DFT results

Calculations on wurtzite indium arsenide in #186 with CAM-B3LYP yield a calculated largest spacing between adjacent energy levels near the Fermi level of 2.481 eV and a calculated ε(lowest unoccupied) − ε(highest occupied) of 2.481 eV. Experiment gives InAs (wurtzite, P63mc) a band gap of 0.44 eV (nanostructure, 300 K, polarized photocurrent spectroscopy).
With DFT-LDA, we obtain for trizinc diantimonide in #2 a DOS near EF (about ±0.4 eV) of 0.075 states/eV per atom.
With r²SCAN, we obtain for Li substituting for Cr (12-fold site) in Cr23C6 in #225 (1-in-23 replacement) an energy of substitution of -0.42 eV.
With r2SCAN+rVV10, we obtain for Cl substituting for F (site 1 of 3) in NiBF5 in #15 (1-in-20 replacement) (remark: not the ground state; doubtful: the cell isn't fully relaxed) an energy of substitution of 2.10 eV.
Calculations on the (001) face of orthorhombic calcium metagermanate perovskite (10.5 Å thin film) with SCAN+rVV10 (remark: doubtful: it includes the strain energy of another functional's geometry) yield a γ_surf of 1.54 J/m².
With SevenNet-l3i5 (machine-learned potential), we obtain for the (0001) face of Ca3Sn in #194 (11.1 Å thin film) a γ_surf of 0.46 J/m².
Calculations on the (10-10) face of Fe3In in #194 (9.3 Å thin film) with r²SCAN yield a work function φ of 4.34 eV.
With HSE, we obtain for the (11-20) surface of PdNi3 in R-3m (7.7 Å film) a work function φ of 4.28 eV.
With GGA-PBEsol, we obtain for Mg substituting for Cu in KCuH2 in #122 (1-in-8 replacement) (remark: doubtful: the moment doesn't fit the electron count, so bands are partly filled on this k-mesh) a net μ_spin per cell of 0.704 Bohr magnetons and a maximum local spin moment of 0.020 Bohr magnetons.
With MACE-MPA-0 (machine-learned potential), we obtain for TaNb3Ni12 in Immm an incompressibility of 225 GPa.
With r²SCAN, we obtain for the (100) face of Hf2Ga2Al in #43 (4.7 Å thin film) a work function φ of 4.14 eV.
With GGA-PBEsol, we obtain for Cu substituting for Pt in VPt2Pd6 in #69 (1-in-6 replacement) an energy of substitution of 0.03 eV.
Calculations on Mo2VReS8 in #8 with TASK yield a DOS near EF (about ±0.4 eV) of 0.361 states/eV per atom.
With DFT-LDA, we obtain for CsKMnCl4Br2 in #119 (remark: doubtful: it includes the strain energy of another functional's geometry) an E_f of -1.55 eV/atom.
With N12, we obtain for the (001) face of AgIn4 in #87 (9.8 Å thin film) (remark: doubtful: the cells may differ in a second way, such as a distortion that only some of them made, so their differences needn't come from the stated change) a γ_surf of 0.42 J/m².
Calculations on Ta2Pt9Ag in #123 with HSE yield a DOS near EF (about ±0.4 eV) of 0.317 states/eV per atom.